DFT results

Compound  Symmetry  Case  Theory  Remark  Result  experiment
Ta6CN2  P312  -  HSE06  -  compression modulus 305 GPa  -
Mg3Sc4Al  P4/mmm  -  optB86b-vdW  -  volume 22 A^3/atom  -
monoclinic Zn2Hg2Se3Te  Cm, No. 8  with the lattice vectors of Cd2Zn2Se3Te  r2SCAN+rVV10  -  calculated minimum direct energy gap 0.253 eV  -
rhombohedral In3RuMg2  R-3m, No. 166  -  HISS  -  volume 21 A^3/atom  -
orthorhombic InSbSe3  Cmc2_1, No. 36  -  HSE06+D3(BJ)  -  formation energy -0.4 eV per atom  -
tetragonal W3Ti2Ta  P4/mmm, No. 123  -  r2SCAN  -  resistivity ρ at 300 K 24 uOhm cm  -
tetragonal CoMo2Nb3  P4/mmm, No. 123  -  r2SCAN  without LO-TO splitting  highest-frequency Γ mode without LO–TO splitting 253 1/cm  -
trigonal AgRu  P3m1, No. 156  with the lattice vectors of RuIr  HSE06  -  calculated Eg 0.0 eV  -
Y3Lu3WO12  R3  -  r2SCAN  -  static dielectric constant κ 23  -
tetragonal Sn2PdAg  P4/mmm, No. 123  -  HSE06  -  calculated Eg 0.0 eV  -
Au3NbSe2Te2  Cmm2  -  r2SCAN  -  mh* (harmonic average over directions) 0.331 m0; modulus of rigidity (Hill average) 17.80 GPa; isotropic Young's modulus in the Voigt–Reuss–Hill (VRH) scheme 45.24 GPa; Poisson's ratio νH in the Hill approximation 0.271; polycrystalline longitudinal sound velocity 2.697 km/s  -
hexagonal CuCeGe  P6_3/mmc, No. 194  ε_biax = +1.6% in the (0001) plane, all other strains zero  r2SCAN-L  -  density of states within about 0.2 eV of the Fermi energy 0.827 states/eV per atom; spin polarization ratio near the Fermi energy 85.95 %; maximum atom-resolved spin moment 0.898 Bohr magnetons  unstrained CuCeGe (P63/mmc): ordered moment 1.11 μB (for Ce, 1.5 K, neutron powder diffraction)